{"compound": "Mg2NbZr3C2", "space_group": "#156", "method": "LDA", "theoretical band gap [eV]": 0.00}
{"compound": "ZnP2", "space_group": "#160", "system": "+1% (11-20) biaxial strain", "method": "r²SCAN", "theoretical band gap [eV]": 0.00, "experiment": "unstrained ZnP2 (P43212): band gap 2.1 eV (single crystal, indirect gap)"}
{"compound": "ReMo2SSe5", "space_group": "#8", "system": "at 8 GPa", "method": "r2SCAN+D3(BJ)", "theoretical band gap [eV]": 0.00}
{"compound": "NiZr3O", "space_group": "#63", "system": "+2.25% biaxial strain in (010), no Poisson relaxation", "method": "GGA-PBEsol", "theoretical band gap [eV]": 0.00}
{"compound": "BiInO3", "space_group": "P2/m", "method": "DD-RSH-CAM", "theoretical band gap [eV]": 3.24}
{"compound": "gamma-Si3N4", "system": "+3% biaxial strain in (111), no Poisson relaxation", "method": "r²SCAN", "theoretical band gap [eV]": 3.32, "experiment": "unstrained Si3N4 (c (cubic), Fd-3m): band gap 4.8 eV"}
{"compound": "BaAlO3", "space_group": "Pm-3m", "method": "TPSS", "theoretical band gap [eV]": 0.00}
{"compound": "YLaO3", "space_group": "#148", "system": "+1.5% (11-20) biaxial strain", "method": "GGA-PBEsol", "theoretical band gap [eV]": 3.95}
{"compound": "Bi2O3", "space_group": "#159", "system": "-2.4% (0001) biaxial strain", "method": "HSE", "theoretical band gap [eV]": 2.41, "experiment": "unstrained Bi2O3 (cubic): band gap 2.9 eV (300 K, approximate)"}
{"compound": "NiZr4Si4", "space_group": "#12", "method": "SCAN", "theoretical band gap [eV]": 0.00}
{"compound": "AlCo2Si2", "space_group": "#164", "system": "-2% (0001) biaxial strain", "method": "revTPSS", "theoretical band gap [eV]": 0.00}
{"compound": "Nb4GaC3", "space_group": "P63/mmc", "system": "+1.6% biaxial strain in the (0001) plane", "method": "OFR2", "theoretical band gap [eV]": 0.00}
{"compound": "C4H8N2Te4", "space_group": "C2/m", "method": "rVV10", "theoretical band gap [eV]": 0.00}
{"compound": "Ti2Nb5", "space_group": "C2/m", "method": "HSEsol+SOC", "theoretical band gap [eV]": 0.00}
{"compound": "TiNiO3", "space_group": "#148", "system": "R-3 chemical order, 62% hetero-pairs", "method": "PBEsol+DMFT", "remark": "not the ground state; doubtful: differences from other cells or methods may come from unequal k-meshes, smearings or other settings", "theoretical band gap [eV]": 2.34}
{"compound": "C4H6I2N2Zn", "space_group": "#63", "system": "at 8 GPa", "method": "HSE06+D3(BJ)", "theoretical band gap [eV]": 3.98}
{"compound": "SiAs2O7", "space_group": "#176", "method": "DD-r2SCANH", "theoretical band gap [eV]": 7.38}
{"compound": "LiNa2SbSe4", "space_group": "#82", "method": "WC", "remark": "doubtful: it relaxed to a cell whose proportions differ from the given one's by over 8%", "theoretical band gap [eV]": 1.17}
{"compound": "Ga6InN3As4", "space_group": "#160", "method": "HSE", "theoretical band gap [eV]": 0.00}
{"compound": "Mo3S4Se2", "space_group": "Cm", "system": "at 4 GPa", "method": "GW (G₀W₀@HSE06)", "theoretical band gap [eV]": 1.10}
{"compound": "Mg2PN3", "space_group": "#36", "system": "+2.4% (100) biaxial strain", "method": "vdW-DF-C09", "theoretical band gap [eV]": 3.50, "experiment": "unstrained Mg2PN3 (Cmc21): band gap 5.0 eV (powder, diffuse reflectance)"}
{"compound": "GaRbAsH", "space_group": "#186", "system": "at the lattice parameters of RbAlAsH", "method": "HSE", "theoretical band gap [eV]": 1.84}
{"compound": "ordered Si0.5Sn0.5", "space_group": "#91", "system": "[100], [001] shear strain component = +3.6%", "method": "HSE12s", "theoretical band gap [eV]": 0.21}
{"compound": "Cd3BeTe4", "space_group": "#115", "method": "HSE", "theoretical band gap [eV]": 1.86}
{"compound": "C6F2N4S2", "space_group": "P21/c", "system": "at 6 GPa", "method": "rVV10", "theoretical band gap [eV]": 0.50}
{"compound": "ZnCu2SiSSe3", "space_group": "#8", "system": "Cm chemical order, 67% hetero-pairs", "method": "GW (G₀W₀@HSE06)", "theoretical band gap [eV]": 1.87}
{"compound": "Pt5CrAs", "space_group": "#123", "method": "GGA-PBEsol", "theoretical band gap [eV]": 0.00}
{"compound": "Ga3Al5Sb7As", "space_group": "R3m", "method": "BEEF-vdW", "theoretical band gap [eV]": 0.22}
{"compound": "TeO2", "space_group": "#41", "method": "rev-vdW-DF2", "theoretical band gap [eV]": 0.00, "experiment": "TeO2 (amorphous): optical gap 3.79 eV (bulk glass)"}
{"compound": "PtSrO3", "space_group": "#74", "method": "HSEsol", "theoretical band gap [eV]": 1.39}
{"compound": "CuGaSiTe4", "space_group": "I-4", "system": "on the lattice of CuInSiTe4", "method": "HSE", "theoretical band gap [eV]": 1.81}
{"compound": "In2CdGeP4", "space_group": "#121", "system": "at the lattice parameters of CdIn2GeAs4", "method": "HSE", "theoretical band gap [eV]": 0.81}